Computed values

| Crystal | Symmetry | Case | Theory | Remark | Result | experiment |
|---|---|---|---|---|---|---|
| wurtzite MnSe | - | (10-10) surface plane, film thickness 14.3 Å | SCAN+rVV10 | not the ground state; doubtful: it includes the strain energy of another functional's geometry | E_surf 0.52 J m-2 | - |
| MoN4Nb2Zr | P3m1 | (11-20) surface plane, film thickness 6.0 Å | r²SCAN | - | E_surf 2.23 J m-2 | - |
| HfN6TiZr4 | P3m1 | Sn substituting for Zr (site 1 of 4), substitution level 1/16 | r²SCAN | - | electronic density of states near the Fermi level (within about 0.4 eV) 0.350 states/eV per atom | - |
| NbWO4 | I41md | (110) surface, 7.3 Å film | HISS | doubtful: it includes the strain energy of another functional's geometry | E_surf 1.32 J m-2 | - |
| Cu2Se2SiTe2Zn | C2 | Ge substituting for Si, substitution level 1/4 | HISS+SOC | - | calculated largest spacing between adjacent energy levels near the Fermi level 1.379 eV; calculated occupied-unoccupied gap 1.379 eV | - |
| D022 NbPd3 | I4/mmm | Ge substituting for Pd (site 1 of 2), 6.67% Ge | r²SCAN | - | lattice constant a 3.903 angstrom; c-axis lattice parameter 8.036 angstrom; average nearest-neighbor distance at the 12-coordinate dopant site 2.803 angstrom; relative change in volume per atom 0.236 % | - |
| Hg2Se2Te3Zn3 | Imm2 | - | GGA-PBEsol | - | formation energy per atom -0.36 eV per atom | - |
| BCaSi | P-6m2 | C substituting for B, x_C = 8.33% | HSE | - | electronic density of states near the Fermi level (within about 0.4 eV) 0.251 states/eV per atom | - |
| purple plague (Al2Au) | Fm-3m | Mn substituting for Al, substitution level 1/16 | r²SCAN | - | electronic density of states near the Fermi level (within about 0.4 eV) 0.312 states/eV per atom; spin polarization near the Fermi level -1.50 %; total spin moment per cell 4.013 μ_B; highest spin magnetic moment among all atomic sites 4.134 μ_B | - |
| Mo7W | R-3m | neutral Mo monovacancy (site 1 of 3), 32-atom supercell, Mo-rich conditions | r²SCAN | - | formation enthalpy 3.15 eV | - |
| Cd2CuGaTe4 | I-42m | neutral Ga-on-Cu antisite, 32-site supercell, all Δμ = 0 relative to the elemental phases | r²SCAN | doubtful | formation enthalpy 1.30 eV | - |
| FMoO4Sc | C2/m | neutral interstitial F, cell size N_atoms = 28 | GGA-PBEsol | - | total spin moment per cell 1 μ_B; highest spin magnetic moment among all atomic sites 0.202 μ_B | - |
| Al2Rh | P-62m | (10-10) surface plane, film thickness 6.1 Å | PET-OMat-S (machine-learned potential) | - | E_surf 1.53 J m-2 | - |
| In2PSb | P-3m1 | (10-10) surface, 3.4 Å film | r2SCAN+D3(BJ) | doubtful | electronic density of states near the Fermi level (within about 0.2 eV) 0.296 states/eV per atom | - |
| Pt3RuY4 | P4/mmm | (110) surface plane, film thickness 12.1 Å | r2SCAN+SOC | - | electronic density of states near the Fermi level (within about 0.2 eV) 0.590 states/eV per atom | - |
| Co5Fe | P4/mmm | - | GGA-PBEsol | - | net magnetic moment μ 1.75 μ_B/atom | - |
| Au2Cu3 | I4/mmm | - | AM05 | - | electronic density of states near the Fermi level (within about 0.2 eV) 0.297 states/eV per atom | - |
| Ge2Mn2Y | I4/mmm | - | LDA | - | electronic density of states near the Fermi level (within about 0.4 eV) 0.886 states/eV per atom; spin polarization near the Fermi level -17.41 %; highest spin magnetic moment among all atomic sites 3.322 μ_B | ordered moment = 2.23 μB (for Mn, 2 K, neutron powder diffraction) |
| corundum-type O3V2 | R-3c | Sn substituting for vanadium, substitution level 1/16 | r2SCAN+D3(BJ)-ATM | - | electronic density of states near the Fermi level (within about 0.4 eV) 0.428 states/eV per atom; spin polarization near the Fermi level 99.50 %; total spin moment per cell 31 μ_B; highest spin magnetic moment among all atomic sites 1.725 μ_B | - |
| theta-Al2O3 | - | (100) surface plane, film thickness 11.5 Å | r²SCAN | - | EA 1.94 eV | Al2O3 (amorphous): electron affinity = 3 eV |
| AlGa4N2P3 | R3m | (11-20) surface plane, film thickness 7.2 Å | HSE12s | - | calculated energy gap 1.99 eV | - |
| Si2GeSn | Pmm2 | neutral Ge vacancy (next to 4 Si), 32-atom cell, from the pure elements | GGA-PBEsol | - | formation enthalpy 2.87 eV | - |
| In2Pd9Y | P4/mmm | neutral N at an interstitial site, cell size N_atoms = 24 | r²SCAN | - | electronic density of states near the Fermi level (within about 0.4 eV) 0.412 states/eV per atom | - |
| AgFeO2 | C2/c | (001) surface, 7.4 Å film | HSE | doubtful: it includes the strain energy of another functional's geometry | E_surf 0.05 J m-2 | - |